Simulation summary

| Formula | Symmetry | Theory | Atomic volume [Å3/atom] | experiment |
|---|---|---|---|---|
| Y2Co2Al | Immm | r2SCAN | 19.1 | - |
| LiCdSb | P6_3/mmc | r2SCAN | 24.8 | - |
| Ba3ZrNb2O9 | P6_3/mmc | r2SCAN | 14.6 | - |
| Bi14O20(SO4) | Cm | r2SCAN+rVV10 | 16.4 | - |
| V5C2 | C2/c | r2SCAN | 10.6 | - |
| Si2Se | Cmcm | rev-vdW-DF2 | 22.9 | - |
| LiHC2O2 | P21/c | r2SCAN+rVV10 | 11.1 | - |
| WIr2 | Pnma | r2SCAN | 14.6 | - |
| xanthiosite (Ni3(AsO4)2) | P2_1/c | r2SCAN+U | 10.8 | volume = 10.79 Å³/atom (diffraction) |
| La12Co6Te | Im-3 | r2SCAN | 28.4 | - |
| hexagonal LiZnSb | P6_3mc | r2SCAN | 20.2 | - |
| CrAlB | Cmcm | r2SCAN | 10.1 | - |
| BiInO3 | Pnma | r2SCAN+rVV10 | 13.6 | volume = 13.99 Å³/atom (diffraction) |
| Ti2Si | P-62m | r2SCAN | 15.7 | - |
| CaTiF5 | C2/c | r2SCAN+U+rVV10 | 14.8 | volume = 14.94 Å³/atom (293 K, diffraction) |
| KCu2TaS4 | Ama2 | r2SCANh | 23.8 | - |